GGA-PBEsol predicts that LaSc3O6 [Imm2] has a harmonic mean of the directional hole effective masses of 1.058 m₀.
r²SCAN gives In3AlO6 [Cmc21] (on the lattice of Lu3AlO6) (remark: doubtful) a harmonic mean of the directional hole effective masses of 1.879 m₀.
BLYP predicts that Sc2PbZrO6 [R3] has a harmonic mean of the directional hole effective masses of 6.830 m₀.
As measured, unstrained Bi2O2Se (I4/mmm) has a hole mass of 0.3 m_e (single crystal, transverse, ARPES). DFT-LDA gives bismuth oxyselenide [I4/mmm] (+0.75% uniaxial deformation along [100]) (remark: doubtful: the gap is so narrow that the bands may be inverted) a harmonic mean of the directional hole effective masses of 0.429 m₀.
TPSS predicts that ordered In0.5Ga0.5N [Pmc21] has a harmonic mean of the directional hole effective masses of 0.129 m₀.
TM predicts that ordered Sc0.5Al2.5BN4 [P3m1] has a harmonic mean of the directional hole effective masses of 1.091 m₀.
DFT-LDA gives ordered GeSe0.25Te0.75 [Pmc21] a harmonic mean of the directional hole effective masses of 0.110 m₀.
TASK predicts that SiSeO [P31] has a harmonic mean of the directional hole effective masses of 1.041 m₀.
HLE17 predicts that C28H22O2S4 [P21/c] (at a pressure of 1.5 GPa) has a harmonic mean of the directional hole effective masses of 1.592 m₀.
rVV10 gives C6H2B2Cl2Te4 [P-1] (at a pressure of 2 GPa) (remark: doubtful) a harmonic mean of the directional hole effective masses of 0.964 m₀.
r²SCAN+rVV10 predicts that Li2Ba7Cd2P12O40 [P-1] (remark: doubtful) has a harmonic mean of the directional hole effective masses of 8.886 m₀.
r²SCAN gives RbMgLiTe2 [I-4m2] a harmonic mean of the directional hole effective masses of 0.820 m₀.
r²SCAN predicts that bromoform (CHBr3) [P63] (at a pressure of 2 GPa) (remark: doubtful) has a harmonic mean of the directional hole effective masses of 2.805 m₀.
rVV10 predicts that C10H12Sb2O4 [P-1] (remark: doubtful) has a harmonic mean of the directional hole effective masses of 3.446 m₀.
GLLB-SC gives Ba2ZnO3 [Immm] (+2% uniaxial deformation along [100]) (remark: doubtful) a harmonic mean of the directional hole effective masses of 1.768 m₀.
GFN1-xTB (tight binding) predicts that zinc-blende SiGe [F-43m] (+2% uniaxial strain along [001], other dimensions held) has a harmonic mean of the directional hole effective masses of 0.199 m₀, an E_strain of 3.257 meV per atom and a stress along the uniaxial loading direction (positive for tension) of 2.211 GPa.